Computed values

Calculations on AlCdInSe4 in I-4, No. 82 with GGA-PBEsol yield a hole effective mass mh* harmonically averaged over directions of 0.300 mₑ, a shear modulus (VRH average) of 16.55 GPa, a Hill Young's modulus EH of 42.39 GPa, an elastic stiffness coefficient c11 of 46.75 GPa and an elastic stiffness coefficient c12 of 20.66 GPa.

With GGA-PBEsol, we obtain for HfMoGe4 in C2/m a bulk modulus K of 145 GPa.

Calculations on Al2GaN3 in Imm2, No. 44 (at 20 gigapascals) with GGA-PBEsol yield a lowest zone-center optical phonon frequency (negative if imaginary) of 207.9 cm-1, a one-third of the trace of the high-frequency dielectric tensor of 4.809 and a static refractive index n(0) averaged over directions of 2.193. When Al2GaN3 (alloy, P63mc) is measured, the refractive index is 2.174 (film, in the basal plane, prism coupling at 632.8 nm).

Calculations on Bi4P2S3 in P-3m1, No. 164 (in the unit cell of Bi4As2S3) with sX-LDA yield a calculated minimum direct band gap of 0.833 eV.

Calculations on Na2HgTe in Fm-3m with GGA-PBEsol (remark: doubtful) yield a one-third of the trace of the high-frequency dielectric tensor of 11.20 and a static refractive index n(0) averaged over directions of 3.347.

With MACE-MPA-0 (machine-learned potential), we obtain for AgCd5 in P4/mmm, No. 123 a mean atomic volume of 21.4 Å3/atom.

With DD-PBE0, we obtain for AlInNa2S3Se in P1, No. 1 a calculated minimum direct band gap of 4.139 eV.

Calculations on NiCu5 in P2/m with GGA-PBEsol yield a lowest zone-center optical phonon frequency (negative if imaginary) of 105.0 cm-1.

Calculations on CdMgS3SeZn2 in Cm, No. 8 with LDA yield a mean atomic volume of 21.4 Å3/atom.

Calculations on InTiZr in I4mm, No. 107 with r²SCAN yield a formation energy of -0.24 eV/atom.

With r²SCAN, we obtain for MoVW2 in Fm-3m, No. 225 (in the unit cell of Nb2VMo) a D(E) averaged from about 0.2 eV below to about 0.2 eV above EF of 0.444 states/eV per atom and a mean magnitude of the group velocity on the Fermi surface of 6.728 10⁵ m/s.

Calculations on Se2Te in C2, No. 5 (+1.6% strain along [010], no Poisson relaxation) with optB86b-vdW (remark: doubtful: it relaxed to a cell whose proportions differ from the given one's by over 8%) yield a calculated minimum direct band gap of 0.268 eV.

Calculations on AuInTe4 in C2/m, No. 12 ((001) plane strained biaxially by +3%) with GGA-PBEsol yield a mean atomic volume of 28.5 Å3/atom.

With EAM (force field), we obtain for AlAu5 in Cmmm, No. 65 a mean atomic volume of 17.0 Å3/atom.

With GGA-PBEsol, we obtain for CaInLiSc in F-43m, No. 216 a lowest zone-center optical phonon frequency (negative if imaginary) of 130.2 cm-1.

With r²SCAN, we obtain for In2Ga2Sb3As in P3m1 a mean atomic volume of 30.5 Å3/atom.

Calculations on MgCu2-type BaPt2 with OFR2 yield a formation energy of -0.83 eV/atom.

With rVV10, we obtain for BrCl2P in P1, No. 1 (in the unit cell of AsCl2Br) (remark: without LO-TO splitting) a highest phonon wavenumber at q = 0 (without LO–TO splitting) of 417 cm-1.

Calculations on LaGaAl in P-6m2 with vdW-DF3-opt1 yield a D(E) averaged from about 0.2 eV below to about 0.2 eV above EF of 0.645 states/eV per atom and a mean magnitude of the group velocity on the Fermi surface of 4.042 10⁵ m/s.

Calculations on NbVN2 in Pmm2 (3 + 3 superlattice) with HSE06 yield a formation energy of -1.22 eV/atom.

With GGA-PBEsol, we obtain for TiTaCr4 in F-43m (+1% biaxial strain in the (110) plane) a mean atomic volume of 13.3 Å3/atom.

Calculations on Y3LuB4 in Cm (+0.8% biaxial strain in the (001) plane) with r²SCAN yield a D(E) averaged from about 0.2 eV below to about 0.2 eV above EF of 0.583 states/eV per atom, a strain energy of 1.546 meV/atom and a mean in-plane normal stress in the tension-positive convention of 1.629 GPa.

With GGA-PBEsol, we obtain for AlInSe2 in P-1, No. 2 (in the unit cell of InAlS2) a D(E) averaged from about 0.2 eV below to about 0.2 eV above EF of 0.049 states/eV per atom.

With GGA-PBEsol, we obtain for CoH6La in R-3m, No. 166 a static dielectric constant κ of 28.3.